Simulation summary

Within PET-OMAD-S (machine-learned potential), monteponite (CdO) (biaxially strained by -2.25% in the (110) plane) (remark: without LO-TO splitting) is found to have a highest-frequency Γ mode without LO–TO splitting of 322 1/cm. In the lab, unstrained CdO (rocksalt, Fm-3m) shows a highest zone-centre phonon of 262 cm⁻¹ (infrared measurements).
Within PET-OMAD-S (machine-learned potential), InAl2P3 (Immm) (lattice fixed to that of GaAl2P3) (remark: without LO-TO splitting) is found to have a highest-frequency Γ mode without LO–TO splitting of 384 1/cm.
BaAlAs2O8 (P-3m1) (lattice fixed to that of BaAlP2O8) was studied in PBEsol (remark: without LO-TO splitting), where its highest-frequency Γ mode without LO–TO splitting equals 1044 1/cm.
Within PBEsol, MoNb2TaC4 (Pmm2) (remark: without LO-TO splitting) is found to have a highest-frequency Γ mode without LO–TO splitting of 682 1/cm.